Q: What does r2SCAN+rVV10 give for Cs4AsO3 in R-3m (remark: the magnetic order is undecided)?
A: The magnetic moment is 0.06 μB per atom.

Task: estimate the hybrid DFT (HSE06) result for BiGeSe2I in C2/m.
Answer: calculated E_g 0.90 eV

Q: What does r2SCAN+U give for AlCuBO4(010) surface in Pnma?
A: The surface formation energy is 0.95 J m⁻².

Task: estimate the DFT (r2SCAN) result for Be2CdMgTe4 in Pc.
Answer: formation energy -0.61 eV/atom

Q: What does r2SCAN+rVV10 give for SnNb7S16 in Pmma?
A: The shear modulus G is 29 GPa and the E is 71 GPa.

Q: What does DFT (r2SCAN) give for ZnBe2S3 in Cc?
A: The formation energy is -1.12 eV/atom.

Task: estimate the DFT (r2SCAN) result for Al2Os2Ru4MgSi7 in P-1.
Answer: calculated E_g 0.33 eV

Q: What does r2SCAN+U+rVV10 give for NiLiPO4 in Cmcm?
A: The calculated E_g is 3.83 eV.
In experiments on NiLiPO4 (Pnma), the optical gap is 5.1 eV (powder, main absorption edge in diffuse reflectance).

Q: What does r2SCAN+rVV10 give for VLi2F6 in R-3 (remark: the magnetic order is undecided)?
A: The largest site-resolved magnetic moment is 0.78 μ_B, the spontaneous magnetization is 0.12 T and the energy by which FM order is favored over the best competing order is 0.0 meV per magnetic atom.

Task: estimate the DFT (r2SCAN) result for TiZnSr2O5 in Ima2.
Answer: atomic volume 13.5 Å3/atom

Task: estimate the r2SCAN+rVV10 result for La2Sr2As3 in R-3m.
Answer: formation energy -1.48 eV/atom

Task: estimate the hybrid DFT (HSE06) result for MgLa2SiN4 in P21/m.
Answer: calculated E_g 1.83 eV

Q: What does DFT (r2SCAN) give for dilute-limit Cu incorporation in Ta2Si2C5 in P-3m1?
A: The ΔH_sol(Cu) is 1.03 eV, the enthalpy of solution of Cu at saturation is 1.03 eV, the misfit volume of Cu is 5.5 Å3 and the enthalpy of solution at saturation relative to that from the pure element is 0.00 eV.

Task: estimate the r2SCAN+D4 result for As2Se2S in C2/m.
Answer: atomic volume 23.6 Å3/atom

Task: estimate the DFT (r2SCAN) result for TiWC2 in I41/amd.
Answer: density ρ 10.47 g/cc, decomposition energy ΔE_d (compound minus competing phases) 111 meV per atom, E_coh per atom 7.47 eV/atom and electronic DOS g(E_F) 0.38 per eV per atom

Q: What does DFT (r2SCAN) give for Ge2Nb3Te5(111) surface in Pm-3m?
A: The surface formation energy is 0.52 J m⁻².

Q: What does DFT (r2SCAN) give for chalcostibite-type CuSbSe2?
A: The atomic volume is 24.1 Å3/atom.

Q: What does DFT (r2SCAN) give for Cu6Hf16Y4Ca8BaTe12Se in P4/mmm?
A: The density ρ is 7.61 g/cc, the decomposition energy ΔE_d (compound minus competing phases) is 47 meV per atom, the E_coh per atom is 4.98 eV/atom and the electronic DOS g(E_F) is 0.36 per eV per atom.

Task: estimate the DFT (r2SCAN) result for NiZrB2 in Cmcm.
Answer: bulk modulus 245 GPa

Task: estimate the DFT (r2SCAN) result for Ga2ZnGeN4 in P-42m.
Answer: magnetic moment 0.00 μB per atom

Task: estimate the DFT (r2SCAN) result for WNb2B2(211) surface in P4/mbm.
Answer: vacuum work function 4.15 eV

Task: estimate the DFT (r2SCAN) result for Na2SnP2O8 in P-3.
Answer: formation energy -2.32 eV/atom

Q: What does DFT (r2SCAN) give for Al7Cu16Y6 in Fm-3m?
A: The formation energy is -0.40 eV/atom.

Q: What does DFT (r2SCAN) give for Ca2BN2H in Pnma?
A: The decomposition energy ΔE_d (compound minus competing phases) is 23 meV per atom.

Q: What does the study of a defect in HSE06 (with r2SCAN's lattice and size correction) give for a H interstitial (H_i) in Cu4SrBaTe4 in P21/m?
A: The E_A − E_VBM of the defect (HSE06) is 0.19 eV, the HSE06 energy separation between the deepest defect level and the nearest band edge is 0.19 eV and the HSE06 ΔE_form(H_i, q = +1) at the top of the valence band with the chemical potential taken from H2 gas is 2.05 eV.

Task: estimate the DFT (r2SCAN) result for Lu2WO6 in P2/c.
Answer: magnetic moment 0.00 μB per atom

Q: What does DFT (r2SCAN) give for TaSrO3 in Pnma?
A: The bulk modulus is 182 GPa.

Q: What does r2SCAN+rVV10 give for Be2Zn2CdS5 in P21?
A: The magnetic moment is 0.00 μB per atom.

Q: What does r2SCAN+rVV10 give for Ir9La4B2 in P-3m1?
A: The density ρ is 15.10 g/cc, the decomposition energy ΔE_d (compound minus competing phases) is 25 meV per atom, the E_coh per atom is 7.26 eV/atom and the electronic DOS g(E_F) is 0.70 per eV per atom.

Task: estimate the r2SCAN+rVV10 result for Cs2PtGe2 in P-1.
Answer: formation energy -0.29 eV/atom

Task: estimate the DFT (r2SCAN) result for Pd3Sr2H9 in P4/mmm.
Answer: atomic volume 10.8 Å3/atom

Q: What does DFT (r2SCAN) give for CoNi2Ga3 in P-3m1 (no spin)?
A: The formation energy is -0.27 eV/atom.